At the vdW-DF3-opt2 level, tetragonal CaMoO4 in #125 shows a volume of 12.7 Å³/atom. In the lab, CaMoO4 (I41/a) shows a volume of 12.99 Å³/atom (298 K, diffraction). According to r²SCAN, K2TaNbO6 in Imm2 (-2% biaxial strain in the (010) plane) (remark: doubtful: the cell's symmetry or starting geometry may have kept it from a lower structure) has a mean electronic relative permittivity of 5.256. At the r2SCAN+D3(BJ) level, monoclinic ZrSe2I2 in #12 shows a lattice constant a of 7.297 Å, a lattice constant b of 12.78 Å, a lattice constant c of 7.507 Å, a density of 5.103 g/cm³, a mean distance to the nearest neighbour of 2.658 Å and a β of the conventional cell of 110.7 °. At the HISS level, CaWO4 in I41/a (+3.38% shear strain between [110] and [001]) shows a calculated smallest direct gap of 6.702 eV, an energy relative to the unstrained cell of 1.532 meV/atom and a shear stress of 1.123 GPa. At the r²SCAN level, tetragonal Zn5Cu4 in #139 (pressure: 16 GPa) shows a lattice constant a of 7.784 Å, a lattice constant c of 3.398 Å, a density of 9.373 g/cm³, a mean distance to the nearest neighbour of 2.485 Å, a shortest distance from Cu to its first shell of neighbours of 2.483 Å and a longest distance from Cu to its first shell of neighbours of 2.598 Å. According to PBEsol, tetragonal ScTiZr6Cu4 in #107 (+2.4% biaxial strain in (001), no Poisson relaxation) has a lowest optical phonon at the zone centre (negative if imaginary) of 64.08 cm⁻¹. At the PBEsol level, tetragonal MgAg2SnS4 in #82 shows an elastic Debye temperature of 221.4 K. At the PBEsol level, orthorhombic Cd4HgS4Te in #44 (under biaxial strain of -2% in the (001) plane) shows a lowest optical phonon at the zone centre (negative if imaginary) of 25.65 cm⁻¹. According to PBEsol, tetragonal ordered K2Te0.5Se0.5 in #123 (in the unit cell of Rb4TeSe) has a calculated smallest direct gap of 1.836 eV. At the r²SCAN level, double perovskite NaLa2TaO6 (under biaxial strain of -1.6% in the (010) plane) shows a calculated band gap of 4.50 eV. According to r²SCAN, monoclinic ordered In0.25Al0.75Sb in #8 has an energy of formation of -0.26 eV/atom. At the PBEsol level, rhombohedral Ca4P2ClI in #166 shows a static permittivity of 13.5.